DFT results

In the lab, LiZnAs (F-43m) shows a band gap of 1.51 eV. When half-Heusler lithium zinc arsenide (F-43m, No. 216) is calculated with r2SCAN, the theoretical band gap is 1.22 eV.

When MgSe (zinc blende, F-43m) is measured, the band gap is 4.05 eV (300 K). We ran r2SCAN on wurtzite magnesium selenide (P63mc, No. 186) and found that its theoretical band gap is 3.35 eV.

In the lab, MoO3 (orthorhombic alpha-MoO3, Pnma) shows a band gap of 3.2 eV. We ran HSE06 on MoO3 (R3m) and found that its theoretical band gap is 3.39 eV.

When yttrium trinitrate (Y(NO3)3) (R3, No. 146) is calculated with HSE06, the theoretical band gap is 5.85 eV.

We ran optB86b-vdW on GaPSe2S2 (P222, No. 16) and found that its theoretical band gap is 1.41 eV.

We ran HSE06 on double perovskite calcium magnesium tungstate and found that its theoretical band gap is 4.87 eV.

We ran HSE06 on ordered TlTe0.25Se0.75 (C2/c, No. 15) and found that its theoretical band gap is 0.58 eV.

Experiment gives Mg3N2 (Ia-3) a band gap of 2.8 eV. When Mg3N2 (Ia-3) is calculated with HSE06, the theoretical band gap is 2.75 eV.

We ran HSE06 on ScCr(BO3)2 (R-3) and found that its theoretical band gap is 4.60 eV.

Experimentally, Mg2PN3 (Cmc21) has a band gap of 5.3 eV (powder, N K-edge X-ray emission and absorption spectroscopy). We ran HSE06 on Mg2PN3 (Cmc21, No. 36) and found that its theoretical band gap is 5.06 eV.

When Rb2SnO2 (P212121, No. 19) is calculated with r2SCAN, the theoretical band gap is 2.54 eV.

As measured, CuI (zincblende, F-43m) has a band gap of 3.1 eV. When wurtzite copper monoiodide (P63mc, No. 186) is calculated with HSE06, the theoretical band gap is 2.71 eV.

As measured, YCo3B2 (P6/mmm) has a band gap of 0 eV (a metal, no gap). When YCo3B2 (P6/mmm, No. 191) is calculated with PBEsol, the theoretical band gap is 0.00 eV.

We ran r2SCAN on Na2MgGeO4 (Pc, No. 7) and found that its theoretical band gap is 4.04 eV.

We ran G0W0 with spin-orbit coupling on Ba4Nb2O9 (P321) and found that its theoretical band gap is 5.77 eV.

We ran HSE06 on NaInTe2 (Ibam, No. 72) and found that its theoretical band gap is 1.57 eV.

When RbAg3Te2 (C2/m, No. 12) is calculated with HSE06, the theoretical band gap is 0.98 eV.

When K3Cu3P2 (R-3m) is calculated with DD-r2SCANH with spin-orbit coupling, the theoretical band gap is 2.32 eV.

When MgGaAlTe4 (I-4) is calculated with HSE06, the theoretical band gap is 2.16 eV.

When Na2Te (Fm-3m) is calculated with HSE06, the theoretical band gap is 2.93 eV.

Measurements on RuSi (P213) find a band gap of 0.31 eV (activated resistivity). We ran r2SCAN on FeSi-type ruthenium monosilicide (P213, No. 198) and found that its theoretical band gap is 0.29 eV.

We ran r2SCAN on NaZnP (P4/nmm, No. 129) and found that its theoretical band gap is 1.21 eV.

When BiInS (C2/m, No. 12) is calculated with G0W0 with spin-orbit coupling, the theoretical band gap is 0.44 eV.

When SrCa(CO3)2 (Pmc21, No. 26) is calculated with HSE06, the theoretical band gap is 6.79 eV.

Experiment gives Zn2TiO4 (cubic inverse spinel, Fd-3m) an optical gap of 3.44 eV (direct Tauc plot, phase assigned within multiphase powder, diffuse reflectance Tauc plot). When tetragonal dizinc titanate is calculated with r2SCAN, the theoretical band gap is 2.79 eV.

We ran HSE06 on aluminium monoselenide (AlSe) (R3m, No. 160) and found that its theoretical band gap is 1.86 eV.

In the lab, GeTe (amorphous) shows an optical gap of 0.7 eV (298 K, Tauc extrapolation, optical absorption). We ran r2SCAN on cubic GeTe (Fm-3m) and found that its theoretical band gap is 0.19 eV.

When LaNb7O12 (P21/c, No. 14) is calculated with GW (G₀W₀@HSE06), the theoretical band gap is 1.17 eV.

When SrPaCl6 (R-3, No. 148) is calculated with HSE06, the theoretical band gap is 3.38 eV.

Experimentally, In2S3 (β, I41/amd) has a band gap of 2.1 eV (indirect). We ran HSE06 on diindium trisulfide (In2S3) (R-3c, No. 167) and found that its theoretical band gap is 1.39 eV.

We ran DD-r2SCANH with spin-orbit coupling on SrZrTeO6 (P312, No. 149) and found that its theoretical band gap is 6.11 eV.

In experiments on Mg3V2O8 (Cmce), the optical gap is 3.85 eV (fundamental absorption boundary, optical absorption). When magnesium orthovanadate (Mg3V2O8) (Cmce, No. 64) is calculated with HSE06, the theoretical band gap is 4.98 eV.